optB86b-vdW run on HfZrSi₂ in P2₁/m finished: volume per atom = 17.3 Å³/atom
PET-OMat-S (machine-learned potential) run on YSc₂N₃ in Cmcm, -2.25% uniaxial strain along [010] finished: volume per atom = 14.8 Å³/atom
rigid-ion Morse (force field) run on BaTiO3 in Amm2 (remark: doubtful) finished: volume per atom = 12.8 Å³/atom [measured: volume 12.87 Å³/atom (diffraction)]
rev-vdW-DF2 run on AlPSe₃ in R3̄ finished: volume per atom = 22.5 Å³/atom
MACE-MPA-0 (machine-learned potential) run on TiCo6Ge3Si3 in P3m1 finished: volume per atom = 12.5 Å³/atom
rVV10 run on Sn₃GeO₄ in Cm, at 2 GPa finished: volume per atom = 16.7 Å³/atom
DFT-LDA run on Bi₂SeTe₂ in R3̄m finished: volume per atom = 30.6 Å³/atom
PW91 run on CaF2-type CoSi₂ finished: volume per atom = 13.0 Å³/atom [measured: volume 12.87 Å³/atom (diffraction)]
MACE-MPA-0+D3(BJ) (machine-learned potential) run on GeSiO₄ in I4₁md finished: volume per atom = 8.7 Å³/atom
SevenNet-0 (machine-learned potential) run on ZrTiS4 in Pmmn (remark: doubtful: it relaxed to a cell whose proportions differ from the given one's by over 8%) finished: volume per atom = 25.5 Å³/atom
DFT-LDA run on rutile TiO₂ finished: volume per atom = 10.0 Å³/atom [measured: volume 10.41 Å³/atom (diffraction)]
r2SCAN meta-GGA run on ScGa4Al3N8 in Pm, -2% uniaxial strain along [100] finished: volume per atom = 11.3 Å³/atom
LAK run on Sn₂Ge₃Si₃ in P3m1 finished: volume per atom = 25.6 Å³/atom
CHGNet 0.3.0 (machine-learned potential) run on wurtzite BP in P63mc finished: volume per atom = 11.7 Å³/atom [measured: BP (F-43m): volume 11.68 Å³/atom (diffraction)]
GGA-PBEsol run on YSc₂In₂N₅ in R3̄m, +1% biaxial strain in the (11-20) plane finished: volume per atom = 12.5 Å³/atom
GGA-PBEsol run on Al₃V₃N₈ in Pm, +1.5% biaxial strain in the (100) plane finished: volume per atom = 11.9 Å³/atom
MACE-MPA-0 (machine-learned potential) run on Sr2RhO2S2 in Imm2, +3% biaxial strain in the (001) plane (remark: doubtful: it relaxed to a cell whose proportions differ from the given one's by over 8%) finished: volume per atom = 20.0 Å³/atom
r2SCAN meta-GGA run on BaFe₂PAs in I4mm, +1.2% uniaxial strain along [110] finished: volume per atom = 18.7 Å³/atom
MACE-MPA-0 (machine-learned potential) run on La₃TiAl₂O₉ in Cmmm finished: volume per atom = 11.5 Å³/atom
MACE-MPA-0 (machine-learned potential) run on NbW₂Mo₂ in Fmm2, +1.5% biaxial strain in the (001) plane finished: volume per atom = 16.6 Å³/atom
CHGNet 0.3.0 (machine-learned potential) run on cubic Li3Bi in Fm-3m, +1.2% biaxial strain in the (001) plane finished: volume per atom = 19.6 Å³/atom
GFN1-xTB (tight binding) run on Ga₃Al₂PAs₄ in R3m finished: volume per atom = 22.7 Å³/atom
MACE-MPA-0 (machine-learned potential) run on Y₂InPb₅ in I4/mmm finished: volume per atom = 28.5 Å³/atom
rigid-ion Morse (force field) run on MgZn₃O₄ in Pmm2, -0.8% uniaxial strain along [100] finished: volume per atom = 11.7 Å³/atom
DFT-LDA run on InGaO₃ in R32 finished: volume per atom = 10.9 Å³/atom [measured: InGaO3 (P63/mmc): volume 11.42 Å³/atom (diffraction)]
GGA-PBE run on MgZnO₂ in P3m1 finished: volume per atom = 12.3 Å³/atom
DFT-LDA run on Co₂Au₃In₃ in P3m1, -1.5% uniaxial strain along [0001] finished: volume per atom = 18.9 Å³/atom
PET-OMAD-S (machine-learned potential) run on ReMoO₆ in P4mm finished: volume per atom = 13.4 Å³/atom
GGA-PBEsol run on Ti₂S₃O in Amm2, -0.8% uniaxial strain along [010] finished: volume per atom = 16.1 Å³/atom
r2SCAN meta-GGA run on Na₄RuPtSb₄ in C2/m, +0.75% uniaxial strain along [010] finished: volume per atom = 25.3 Å³/atom
GGA-PBEsol run on Nb3Ta3PtAl in R3 finished: volume per atom = 16.9 Å³/atom
GGA-PBE run on HgCdTe₂ in R3m finished: volume per atom = 36.3 Å³/atom